DFT results

As measured, P2O5 (Fdd2) has a volume of 12.45 Å³/atom (diffraction).
Task: estimate the r²SCAN result for diphosphorus pentoxide (Fdd2).
Answer: cell volume per atom 12.7 A^3/atom

Q: What does r²SCAN give for Co3Al (Fm-3m)?
A: The cell volume per atom is 11.3 A^3/atom.

Q: What does HSEsol give for Mg4Mo2O9 (C2/c)?
A: The cell volume per atom is 10.4 A^3/atom.

Task: estimate the r²SCAN result for Mg3ZnO4 (Pmn21).
Answer: cell volume per atom 11.8 A^3/atom

Q: What does r²SCAN give for Fe7Ni5 (P4/mmm)?
A: The cell volume per atom is 11.3 A^3/atom.

Q: What does r²SCAN give for Zn2VO4 (Imma)?
A: The cell volume per atom is 10.5 A^3/atom.

Task: estimate the r²SCAN result for La3Ni2Ga3 (C2/m).
Answer: cell volume per atom 22.3 A^3/atom

Task: estimate the r²SCAN result for SrPdIn2 (Cmcm).
Answer: cell volume per atom 24.7 A^3/atom

In the lab, ZrCl2 (R3m) shows a volume of 21.33 Å³/atom (diffraction).
Task: estimate the HSE06+D3 result for ZrCl2 (P63/mmc).
Answer: cell volume per atom 20.4 A^3/atom

Task: estimate the r2SCAN+rVV10 result for Dy2TeSe2 (Immm).
Answer: cell volume per atom 31.5 A^3/atom

Experimentally, Sr3Ti2O7 (I4/mmm) has a volume of 12.92 Å³/atom (diffraction).
Task: estimate the r2SCANh result for Ruddlesden–Popper Sr3Ti2O7.
Answer: cell volume per atom 12.8 A^3/atom

Q: What does r²SCAN give for Sc4S (R-3m)?
A: The cell volume per atom is 22.8 A^3/atom.

Experimentally, HfO2 (P21/c) has a volume of 11.53 Å³/atom (diffraction).
Task: estimate the r²SCAN result for monoclinic hafnia.
Answer: cell volume per atom 11.5 A^3/atom

Q: What does r2SCAN+rVV10 give for Pb2La4I3 (P-3m1)?
A: The cell volume per atom is 38.3 A^3/atom.

Task: estimate the r2SCANh result for TiTaSbO6 (P-1).
Answer: cell volume per atom 12.2 A^3/atom

Task: estimate the HSE result for Sc2Se2S (C2/m).
Answer: cell volume per atom 23.1 A^3/atom